DFT results

Task: estimate the SevenNet-l3i5 (machine-learned potential) result for BaCo2Ge [P63/mmc].
Answer: lowest optical-branch frequency at the BZ center (negative for an imaginary mode) -26.52 1/cm

Task: estimate the optB88-vdW result for MnPt4Fe5 [P4/m].
Answer: near-Fermi-level density of states (DOS, window half-width ≈ 0.2 eV) 0.783 states/eV per atom, spin polarization P close to the Fermi level -36.37 % and largest local magnetic moment (spin contribution) 3.242 μB

Q: What does DFT-r2SCAN give for KAsO3 [Immm]?
A: The calculated density is 2.982 g cm⁻³, the mean nearest-neighbor separation is 1.952 angstrom, the length of lattice vector a is 5.895 angstrom, the b-axis lattice constant is 7.227 angstrom, the c is 8.470 angstrom and the average distance from the O site to its first coordination shell is 1.729 angstrom.

Q: What does OFR2 give for Al7P2Bi3Sb2 [Cm]?
A: The m_h* (harmonic average over directions) is 0.251 m_e.

Task: estimate the HSE06+D3 result for C2N2S3 [Pnma] (at 6 GPa).
Answer: mean atomic volume 15.1 A^3/atom
Experiment gives C2N2S3 (Pnma) at ambient pressure a volume of 19.37 Å³/atom (diffraction).

Task: estimate the SevenNet-0 (machine-learned potential) result for Ca3STe2 [P-3m1].
Answer: elastic stiffness constant C44 24.45 GPa, Poisson's ratio from the Hill-averaged bulk and shear moduli 0.284, longitudinal sound speed in the polycrystalline material 4.298 km/s, aggregate shear-wave velocity V_S 2.362 km/s and θ_D from elastic constants 253.2 K

Task: estimate the DFT-PBEsol result for In6As5Sb [P3m1] (remark: without LO-TO splitting).
Answer: highest phonon wavenumber at q = 0 (without LO–TO splitting) 220 1/cm

Q: What does HSE06+D3(BJ) give for C26H12F6P2S4 [P-1] (remark: doubtful)?
A: The CBM effective mass is 3.75 m_e.

Q: What does CHGNet 0.3.0 (machine-learned potential) give for Nb3Mo13 [Amm2] (-2.4% biaxial strain in the (001) plane, other dimensions held)?
A: The strain energy is 33.78 meV per atom and the mean in-plane stress σ_∥ (positive = tensile) is -14.96 GPa.

Task: estimate the DFT-r2SCAN result for spinel ZnGa2O4 [Fd-3m] (+1.6% uniaxial strain along [001], other dimensions held).
Answer: strain energy 2.100 meV per atom and stress along the uniaxial loading direction (positive for tension) 4.237 GPa

Q: What does DFT-PBEsol give for In8AlGaP6Bi4 [C2]?
A: The near-Fermi-level density of states (DOS, window half-width ≈ 0.4 eV) is 0.099 states/eV per atom.

Task: estimate the TASK result for 2H-molybdenum ditelluride [P63/mmc] (shear strain of +1.5% between the [11-20] and [0001] directions).
Answer: computed bandgap 1.09 eV
In the lab, unstrained MoTe2 (2H, P63/mmc) shows a band gap of 0.88 eV (300 K, infrared measurement at ambient conditions).

Task: estimate the rev-vdW-DF2 result for Hf2TiS4Se2 [Cm] ((001) biaxial strain, ε = -0.5%).
Answer: strain energy 0.635 meV per atom and mean in-plane stress σ_∥ (positive = tensile) -0.799 GPa

Q: What does DFT-HSE06 give for BaSrPt2Pb6 [Amm2]?
A: The formation energy is -0.51 eV per atom.

Q: What does SevenNet-l3i5 (machine-learned potential) give for Ba2IrNiCd4 [Amm2] (remark: without LO-TO splitting)?
A: The highest phonon wavenumber at q = 0 (without LO–TO splitting) is 133 1/cm.

Task: estimate the DFT-r2SCAN result for In3AlGaP2As3 [Pm].
Answer: m_h* (harmonic average over directions) 0.151 m_e

Q: What does GFN1-xTB (tight binding) give for Si2CN4 [Aea2] ([010] axis strained by +1%, remaining dimensions unchanged)?
A: The strain energy is 1.488 meV per atom and the stress along the uniaxial loading direction (positive for tension) is 3.328 GPa.

Q: What does WC give for ZrTaCrC [P-6m2]?
A: The net magnetic moment μ is 0.18 μB/atom.

Q: What does DFT-r2SCAN give for NiPd5C2 [C2]?
A: The length of lattice vector a is 8.533 angstrom, the b-axis lattice constant is 5.064 angstrom, the c is 5.589 angstrom, the calculated density is 10.12 g cm⁻³, the mean nearest-neighbor separation is 1.985 angstrom and the interaxial angle β in the conventional cell is 123.3 °.

Q: What does DFT-PBEsol give for OsTl2 [Fddd]?
A: The mean atomic volume is 23.6 A^3/atom.

Task: estimate the PBEsol+DMFT result for Ni2FeGaN [P4/mmm].
Answer: largest local d moment surviving at long times in the paramagnet 1.647 μB and largest instantaneous d-shell moment m_inst 2.231 μB

Q: What does WC give for Cs2AgAuTe2 [P-6m2]?
A: The formation energy is -0.70 eV per atom.

Task: estimate the HISS result for W2MoCo3 [Pmm2] ((010) biaxial strain, ε = -1.2%) (remark: doubtful: the k-mesh, or the interpolation on it, may be too coarse).
Answer: near-Fermi-level density of states (DOS, window half-width ≈ 0.2 eV) 0.554 states/eV per atom

Task: estimate the MACE-MPA-0 (machine-learned potential) result for Ni2CoAl4 [R-3m] (remark: doubtful: it relaxed to a cell whose proportions differ from the given one's by over 8%).
Answer: lowest optical-branch frequency at the BZ center (negative for an imaginary mode) 120.9 1/cm